Computed values

Compound & Space group & Case & Functional & Remark & Result & experiment \\
\hline
monoclinic Sn$_{5}$Ge$_{3}$Si$_{4}$ & Pm & P$_{Sn}$ center (site 5 of 5), sublattice concentration 1/10 & HISS & - & density of states N(E) averaged over approximately E$_{F}$ ± 0.4 eV 0.143 states/eV per atom & - \\
tetragonal Ba$_{3}$SiO & I4/mcm & - & MACE-MPA-0 (machine-learned potential) & - & ΔE$_{f}$ -1.22 eV per atom & - \\
murdochite-type Mg$_{6}$MnO$_{8}$ & - & v$_{O}^{0}$ center (5-fold site), 30 atoms per supercell, pure elements as reference & HSE06 & - & energy of formation 5.01 eV & - \\
MnPt7Ge2 & I4/mmm & (100) surface, 3.9 Å film & r2SCAN & - & mean nearest-neighbour distance 2.497 angstrom; vertical distance between the film's topmost and bottommost nuclei 2.438 angstrom; minimum distance between any two atoms 2.469 angstrom & - \\
monoclinic La$_{6}$CuSe$_{5}$(010) & C2/m & 12.7-Å-thick slab & HSEsol & - & density of states N(E) averaged over approximately E$_{F}$ ± 0.2 eV 0.426 states/eV per atom & - \\
monoclinic CsZnInP$_{2}$(010) & C2/m & 4.2-Å-thick slab & PBEsol & - & E$_{vac}$ − E$_{CBM}$ 2.63 eV & - \\
CuMoO$_{4}$-III & - & Cl$_{O}$ center (next to 1 Cu and 2 Mo), x_Cl = 6.25% & vdW-DF-cx & not the ground state; doubtful: the moment doesn't fit the electron count, so bands are partly filled on this k-mesh & total magnetic moment per cell 1.648 μB; maximum site-projected spin moment 0.458 μB & - \\
orthorhombic ordered CsCl$_{0.25}$I$_{0.75}$ & Cmmm & Ba$_{Cs}$ center (next to 1 Cl and 5 I), sublattice concentration 1/16 & HSE06 & doubtful: the moment doesn't fit the electron count, so bands are partly filled on this k-mesh & computed maximum gap around the Fermi energy 4.554 eV; computed energy of the lowest unoccupied state relative to the highest occupied state 0.000 eV; total magnetic moment per cell 0.686 μB; maximum site-projected spin moment 0.039 μB & - \\
AuBi & P63/mmc & (10-10) surface, 15.9 Å film & HSE06 & - & E$_{vac}$ − E$_{F}$ 3.98 eV & - \\
hexagonal Au$_{2}$CuSn$_{3}$ & P6$_{3}$22 & - & PBEsol & - & ΔE$_{f}$ -0.15 eV per atom & - \\
tetragonal YGeS(100) & I4/mmm & 5.6-Å-thick slab & vdW-DF3-opt2 & - & E$_{vac}$ − E$_{F}$ 4.36 eV & - \\
hexagonal NiSn & P6/mmm & - & r2SCAN+rVV10 & - & volume per atom 16.8 Å³ per atom & NiSn (P63/mmc): volume = 18.18 Å³/atom (diffraction) \\